First-principles data

* Na (sodium) [Im-3m], under 4 GPa: DFT-LDA bulk modulus 23 GPa [observed: Na (Im-3m) at ambient pressure: bulk modulus = 6.8 GPa (experimental value quoted from Kittel's table)]
* matlockite (PbFCl): GGA-PBEsol bulk modulus 58 GPa
* ordered In0.5Ga0.5N [R3m], ε_[0001] = +1%, uniaxial: GGA-PBEsol bulk modulus 151 GPa
* PtAu [P4/mmm]: PET-OMAD-S (machine-learned potential) bulk modulus 218 GPa
* NbVMo [I4mm]: r²SCAN bulk modulus 207 GPa [observed: NbVMo (alloy, Im-3m): bulk modulus = 223.1 GPa (from elastic constants measured by in-situ neutron diffraction)]
* MgZnSe2 [R-3m]: GGA-PBEsol bulk modulus 73 GPa
* wurtzite BP [P63mc], +2.4% biaxial strain in the (11-20) plane: GGA-PBEsol bulk modulus 143 GPa [observed: unstrained BP (zinc blende, F-43m): bulk modulus = 173 GPa (elastic measurements)]
* Nb4CN3 [P4/mmm]: GGA-PBEsol bulk modulus 330 GPa
* ordered Hf0.5Zr0.5C [P4/mmm]: PET-OMAD-S (machine-learned potential) bulk modulus 224 GPa
* TiNbAl2 [I-4m2]: GGA-PBEsol bulk modulus 136 GPa
* zinc-blende HgSe [F-43m]: GGA-PBEsol bulk modulus 52 GPa [observed: bulk modulus = 48.3 GPa]
* Cu (copper) [Fm-3m]: r²SCAN bulk modulus 163 GPa [observed: bulk modulus = 138 GPa (293 K, 99.9% purity)]
* TiRhAl2 [P4/mmm]: r²SCAN bulk modulus 158 GPa
* InGaAlAs3 [Imm2]: PET-OMAD-S (machine-learned potential) bulk modulus 61 GPa
* ordered Hf0.75Ti0.25 [Pm-3m]: PET-OMAD-S (machine-learned potential) bulk modulus 92 GPa
* TiSiC2 [R3m], (0001) plane strained biaxially by +1.5%: GGA-PBEsol bulk modulus 174 GPa
* B2 CoGa [Pm-3m]: GGA-PBE bulk modulus 177 GPa
* HfPtSi [Pnma]: GGA-PBEsol bulk modulus 210 GPa
* InGa2AlAs4 [P-42m]: PET-OMAD-S (machine-learned potential) bulk modulus 61 GPa
* Hf2VCN2 [P3m1]: GGA-PBEsol bulk modulus 269 GPa
* Cs2AgBiCl6 double perovskite [Fm-3m]: GGA-PBEsol bulk modulus 30 GPa
* chalcopyrite silver gallium selenide: PET-OMAD-S (machine-learned potential) bulk modulus 57 GPa [observed: bulk modulus = 59.8 GPa (chalcopyrite)]
* LiNiH2 [P4/mmm]: GGA-PBE bulk modulus 108 GPa
* InAuAgSb [P3m1]: GGA-PBEsol bulk modulus 83 GPa
* rock-salt tin telluride: GGA-PBE bulk modulus 41 GPa [observed: bulk modulus = 42 GPa (NaCl type, mean cation polyhedral modulus, equals crystal's by symmetry)]
* ordered LaAs0.25P0.75 [Pm-3m]: PET-OMAD-S (machine-learned potential) bulk modulus 61 GPa
* fluorite-type LuH2 [Fm-3m]: PET-OMAD-S (machine-learned potential) bulk modulus 109 GPa
* pyrite-type nickel diarsenide [Pa-3]: GGA-PBEsol bulk modulus 134 GPa
* ordered Sc0.5In0.5N [P4/mmm], under +3.6% shear between [001] and [110]: GGA-PBEsol bulk modulus 195 GPa
* SnSi2 [I41/amd]: GGA-PBEsol bulk modulus 81 GPa
* AuAg2Sn [P-6m2]: GGA-PBEsol bulk modulus 100 GPa
* WRuSi [F-43m]: GGA-PBEsol bulk modulus 242 GPa